Computed values

cubic boron nitride, -1.5% biaxial strain in the (111) plane / PBEsol / min. optical phonon freq. at Γ (imag. as negative): 1053 cm-1 / direction-averaged optical dielectric constant: 4.599 / mean long-wavelength refractive index: 2.144 / birefringence (ne − no): 0.026; vs experiment: unstrained BN (cubic, F-43m): electronic permittivity 4.5 (300 K), refractive index 2.12; unstrained BN (hexagonal layered (hBN), P63/mmc): size of the birefringence 0.9 (single crystal, at 250 nm, optically negative, imaging spectroscopic ellipsometry)
TiMoN2 [P-3m1, no. 164] / PET-OMAD-S (machine-learned potential) / min. optical phonon freq. at Γ (imag. as negative): 203.1 cm-1
LaCu2 [P6/mmm, no. 191], at 2 GPa / PET-OMat-S (machine-learned potential) / min. optical phonon freq. at Γ (imag. as negative): 118.9 cm-1
magnesium silicon arsenide (MgSiAs2) [R-3m, no. 166], +3% biaxial strain in the (0001) plane, other dimensions held / PBEsol / min. optical phonon freq. at Γ (imag. as negative): 106.6 cm-1
ordered Hf0.5Zr0.25Ti0.25Si [Pm, no. 6] / PET-MAD-S 1.6 (machine-learned potential) / min. optical phonon freq. at Γ (imag. as negative): 109.7 cm-1
Cd3Y2Al3 [P-6m2, no. 187] / PET-OMat-S (machine-learned potential) / min. optical phonon freq. at Γ (imag. as negative): -96.28 cm-1
Sc2GaAl2N5 [R-3m] / PBEsol / min. optical phonon freq. at Γ (imag. as negative): 108.3 cm-1 / direction-averaged optical dielectric constant: 8.583 / mean long-wavelength refractive index: 2.930
SbBN2 [P-6m2, no. 187], on the lattice of AlBN2 / rVV10 / min. optical phonon freq. at Γ (imag. as negative): -1123 cm-1
molybdenum ditelluride (MoTe2), two-dimensional crystal, +1% biaxial strain in its plane / PBE / min. optical phonon freq. at Γ (imag. as negative): 113.6 cm-1
ordered HgBr0.5I0.5 [I4mm, no. 107], +3% biaxial strain in the (110) plane / PBEsol / min. optical phonon freq. at Γ (imag. as negative): 15.48 cm-1 / direction-averaged optical dielectric constant: 7.408 / mean long-wavelength refractive index: 2.722
SnSeTe, two-dimensional crystal, on the lattice of MoSeTe / PET-OMat-S (machine-learned potential) / min. optical phonon freq. at Γ (imag. as negative): 18.86 cm-1
Mo6PtAl [Pm-3] / EAM (force field) / min. optical phonon freq. at Γ (imag. as negative): 106.1 cm-1
InGaS3 [R-3] / PBE / min. optical phonon freq. at Γ (imag. as negative): 63.25 cm-1
Sr3ZnO4 [Pm-3m, no. 221] / rigid-ion Morse (force field) / min. optical phonon freq. at Γ (imag. as negative): -238.0 cm-1
InAuO [Cmme, no. 67] / MACE-MPA-0 (machine-learned potential) / min. optical phonon freq. at Γ (imag. as negative): -49.22 cm-1
TiVO4 [I-4m2, no. 119] / SevenNet-0 (machine-learned potential) / min. optical phonon freq. at Γ (imag. as negative): -73.22 cm-1
La3LuO6 [Cm, no. 8] / MACE-MPA-0 (machine-learned potential) / min. optical phonon freq. at Γ (imag. as negative): 61.21 cm-1
Ru9Rh [P-6m2, no. 187] / PET-OMat-S (machine-learned potential) / min. optical phonon freq. at Γ (imag. as negative): 51.40 cm-1
RuAl2 [I4/mmm], at 4 GPa / PBE / min. optical phonon freq. at Γ (imag. as negative): 257.3 cm-1
alpha′-CoFe, +2% biaxial strain in the (001) plane, other dimensions held / SevenNet-l3i5 (machine-learned potential) / min. optical phonon freq. at Γ (imag. as negative): 157.2 cm-1
ordered Ge0.375Si0.625 [Cmm2, no. 35], at 6 GPa / Tersoff (force field) / min. optical phonon freq. at Γ (imag. as negative): 173.3 cm-1
Sr3AsCl3 [Pm-3m, no. 221] / PBEsol / min. optical phonon freq. at Γ (imag. as negative): 59.84 cm-1 / direction-averaged optical dielectric constant: 4.517 / mean long-wavelength refractive index: 2.125 / birefringence (ne − no): 0.000
ordered Sn0.5Ge0.25Si0.25 [Pmm2, no. 25], -1% biaxial strain in the (001) plane / LDA / min. optical phonon freq. at Γ (imag. as negative): 46.76 cm-1
wurtzite gallium arsenide [P63mc, no. 186], +1.2% uniaxial strain along [0001] / AM05 / min. optical phonon freq. at Γ (imag. as negative): 57.27 cm-1
KTiPCl [R3m] / LDA / min. optical phonon freq. at Γ (imag. as negative): 115.8 cm-1
cubic barium fluoride / MACE-MPA-0 (machine-learned potential) / min. optical phonon freq. at Γ (imag. as negative): 162.9 cm-1
ordered In0.5Al0.5Sb [P-4m2, no. 115], -2.25% biaxial strain in the (001) plane, other dimensions held / PBE / min. optical phonon freq. at Γ (imag. as negative): 55.87 cm-1
WGe2 [I4/mmm], on the lattice of WSi2 / PBE / min. optical phonon freq. at Γ (imag. as negative): 201.8 cm-1
tin disulfide (SnS2), two-dimensional crystal, +0.75% biaxial strain in its plane / PW91 / min. optical phonon freq. at Γ (imag. as negative): 190.2 cm-1
MgAg2 [Immm, no. 71], -1.5% uniaxial strain along [001] / LDA / min. optical phonon freq. at Γ (imag. as negative): 110.3 cm-1
Pb3C2Ge [P3m1, no. 156] / PET-OMat-S (machine-learned potential) / min. optical phonon freq. at Γ (imag. as negative): 31.66 cm-1
ordered In0.5Al0.5As0.5P0.5 [P3m1, no. 156] / MACE-MPA-0 (machine-learned potential) / min. optical phonon freq. at Γ (imag. as negative): 67.94 cm-1